Computed values

compound, symmetry, system, experimental value, theory, remark, result
Cr3Si-type triniobium aluminide, -, "+1% strain along [110], no Poisson relaxation", -, GGA-PBE, "doubtful: the cells may differ in a second way, such as a distortion that only some of them made, so their differences needn't come from the stated change", average DOS within approximately ±0.2 eV of the Fermi level 1.483 states/eV per atom; strain energy E_s -0.985 meV per atom; uniaxial tensile stress (negative in compression) 1.177 GPa
cubic cadmium selenide, F-43m, "(001) biaxial strain, ε = -1%", unstrained CdSe (P63mc): volume 28.05 Å³/atom (diffraction), bond-order (force field), -, mean atomic volume 27.4 Å3/atom
As2Te2O, R3m, -, -, SevenNet-l3i5+D3(BJ) (machine-learned potential), -, softest optical mode frequency at q = 0 (negative if unstable) -326.2 cm^-1
PtZrS4, P2/m, "(100) plane strained biaxially by -4.5%, remaining dimensions unchanged", -, PBE+rVV10L, doubtful: the gap is so narrow that the bands may be inverted, m_h* (harmonic average over directions) 0.454 m0
SnSi5C6, P3m1, "(0001) biaxial strain, ε = -2.4%", -, HSE06@PBE, -, theoretical band gap 1.33 eV
CuAl, P-6m2, "(0001) biaxial strain, ε = +1.6%", -, LDA, without LO-TO splitting, highest optical phonon frequency at Γ 318 cm^-1
MgCaCl4, C2/m, "+2% strain along [010], no Poisson relaxation", -, r2SCAN+D4, -, theoretical band gap 5.71 eV
La2WO6, I-42m, -, -, GGA-PBEsol, -, theoretical direct band gap 4.161 eV
ZrNa4CO6, C2, "(010) biaxial strain, ε = +1.5%", -, GGA-PBE, -, strain energy E_s 0.735 meV per atom; average in-plane stress (σ_xx + σ_yy)/2 (tensile > 0) 0.643 GPa
Hg2SeTe, R3m, -, -, PET-OMat-S+D3(BJ) (machine-learned potential), -, bulk modulus 44 GPa
AlGaP2, P3m1, external pressure of 1 GPa, -, SevenNet-l3i5+D3(BJ) (machine-learned potential), without LO-TO splitting, highest optical phonon frequency at Γ 427 cm^-1
LiAsO3, R-3c, -, -, LDA, -, Voigt–Reuss–Hill shear modulus 33.35 GPa; polycrystalline Young's modulus (Hill) 84.20 GPa; C11 139.9 GPa; C12 52.94 GPa; C13 16.99 GPa
fluorite-type Ga2Au, -, -, -, GGA-PBE, -, bulk modulus 70 GPa
C14 Mn2Nb, -, uniaxial strain ε = -1% along [11-20], -, GGA-PBE, -, net magnetization 0.23 μB per atom
cristobalite-like germanium diselenide, I-42d, uniaxial strain ε = -2.4% along [100], -, GGA-PBEsol, -, electron band mass 0.50 m0
MnCoPdNi, Pmmm, -, -, WC, -, theoretical band gap 0.00 eV
V2Ni21B6, Fm-3m, -, -, GGA-PBE, -, largest local magnetic moment (spin contribution) 0.000 Bohr magnetons
CrTeO6, P4mm, -, -, PET-OMAD-S (machine-learned potential), -, mean atomic volume 13.6 Å3/atom
MoW2O9, Cmmm, uniaxial strain ε = -1.5% along [010], -, PET-OMAD-S (machine-learned potential), -, strain energy E_s 3.680 meV per atom; uniaxial tensile stress (negative in compression) -5.218 GPa
TiHfZrSr3O9, Amm2, external pressure of 6 GPa, -, rev-vdW-DF2, -, mean atomic volume 13.1 Å3/atom
AlSc2Ga3PN5, P3, "(11-20) plane strained biaxially by +4.5%, remaining dimensions unchanged", -, GGA-PBEsol, -, m_h* (harmonic average over directions) 0.436 m0; strain energy E_s 52.33 meV per atom; average in-plane stress (σ_xx + σ_yy)/2 (tensile > 0) 12.94 GPa
Cu4YLi, F-43m, uniaxial strain ε = -2.25% along [110], -, MACE-MPA-0 (machine-learned potential), -, mean atomic volume 15.5 Å3/atom
wurtzite zinc telluride, -, -, volume 27.59 Å³/atom (diffraction), bond-order (force field), -, mean atomic volume 27.4 Å3/atom
SnZrS4, P-4m2, external pressure of 1 GPa, -, GGA-PBEsol, -, mean atomic volume 20.8 Å3/atom